First-principles data

Ti3MnPd2Al3 (space group P-62m) | r²SCAN | formation enthalpy: -0.54 eV per atom
Au1 F1 H2 Rb4 (space group P2/m) | r2SCAN+rVV10 | formation enthalpy: -0.85 eV per atom
Al1 Ir2 Sr2 (space group C2/c) | r²SCAN | formation enthalpy: -0.54 eV per atom
Ba2SrO3 (space group Immm) | r²SCAN | formation enthalpy: -2.81 eV per atom
K3Ge(OH)S3·H2O (space group P-1) | r²SCAN | formation enthalpy: -1.24 eV per atom
F4 Sn1 (space group P2_1/c) | r2SCAN+rVV10 | formation enthalpy: -2.64 eV per atom; vs observed: F4 Sn1 (I4/mmm): formation enthalpy = -1188 kJ/mol (298.15 K)
Sm(HSeO3)(SeO3)·2H2O (space group P2_12_12_1) | r2SCAN+rVV10 | formation enthalpy: -1.48 eV per atom
Cu1 F6 Sr2 (space group I4/mmm) | r2SCAN+U | formation enthalpy: -3.40 eV per atom
Se2 Te1 Zr2 (space group Immm) | r2SCAN+rVV10 | formation enthalpy: -1.34 eV per atom
Na4 Np1 O5 (space group I4/m) | r2SCAN+U | formation enthalpy: -2.42 eV per atom; vs observed: formation enthalpy = -2300 kJ/mol (298.15 K, solution calorimetry)
Sr3AgAl4 (space group Pmmn) | r²SCAN | formation enthalpy: -0.25 eV per atom
Cs3 H2 I3 (space group P-1) | r2SCAN+rVV10 | formation enthalpy: -1.30 eV per atom
Li6CrF12 (space group R-3) | r²SCAN | formation enthalpy: -2.72 eV per atom
NaSH·H2O (space group C2/m) | r2SCAN+rVV10 | formation enthalpy: -0.94 eV per atom
F8 Na1 Re1 (space group P4/nmm) | r²SCAN | formation enthalpy: -2.38 eV per atom
C22H16N2O14 (space group P-1) | r2SCAN+rVV10 | formation enthalpy: -0.49 eV per atom
Hg1 I3 Sc1 (space group C2/m) | r2SCAN+rVV10 | formation enthalpy: -1.05 eV per atom
Au1 Cs1 Se3 Th1 (space group Cmcm) | r2SCAN+rVV10 | formation enthalpy: -1.50 eV per atom
Ga2 La8 Pt1 (space group C2/m) | r²SCAN | formation enthalpy: -0.49 eV per atom
Mn1 Te2 Zn1 (space group R3m) | r2SCAN+rVV10 | formation enthalpy: -0.53 eV per atom
Au2 Ga1 Na6 (space group R-3m) | r²SCAN | formation enthalpy: -0.21 eV per atom
Cu1 Mg1 Y1 (space group C2/m) | r²SCAN | formation enthalpy: -0.19 eV per atom
Ba1 O24 Si7 Yb6 (space group P2_1/m) | r²SCAN | formation enthalpy: -3.30 eV per atom
La2Pt3GaGe4 (space group P-4m2) | r²SCAN | formation enthalpy: -0.95 eV per atom